Computed values

compound  space group  case  functional  remark  highest Γ-point phonon frequency [1/cm]  experiment
rhombohedral PbSe2Sn  R-3m  (10-10) biaxial strain, ε = -1.2%  DFT (PBE)  without LO-TO splitting  139  -
rhombohedral MnNa2O8V3  R3  -  SevenNet-0 (machine-learned potential)  not the ground state; without LO-TO splitting  647  -
trigonal CoCuNi  P3m1  -  MACE-MPA-0 (machine-learned potential)  without LO-TO splitting  245  -
rhombohedral Sb2SeTe2  R3m  -  PET-OMAD-S+D3(BJ) (machine-learned potential)  without LO-TO splitting  178  Sb2SeTe2 (rhombohedral tetradymite-type, R-3m): highest zone-centre phonon = 168 cm⁻¹ (300 K, polarised micro-Raman)
cassiterite (tin dioxide)  -  (001) biaxial strain, ε = +2%  rigid-ion Morse (force field)  without LO-TO splitting  813  unstrained SnO2 (rutile, P42/mnm): highest zone-centre phonon = 782 cm⁻¹ (single crystal, B2g, Raman active)
PdAuSn8  C222  -  PET-OMat-S (machine-learned potential)  without LO-TO splitting  148  -
orthorhombic GaIn2P3  Imm2  -0.8% [010] uniaxial strain  PET-OMAD-S (machine-learned potential)  without LO-TO splitting  358  -
alpha-cristobalite-like carbon dioxide  -  -3.6% biaxial strain parallel to (001), zero out-of-plane strain  DFT (PBEsol)  without LO-TO splitting  1271  CO2 (alpha-CO2 (cubic), Pa-3): highest zone-centre phonon = 2344 cm⁻¹ (film, 65 K, infrared transmission spectroscopy)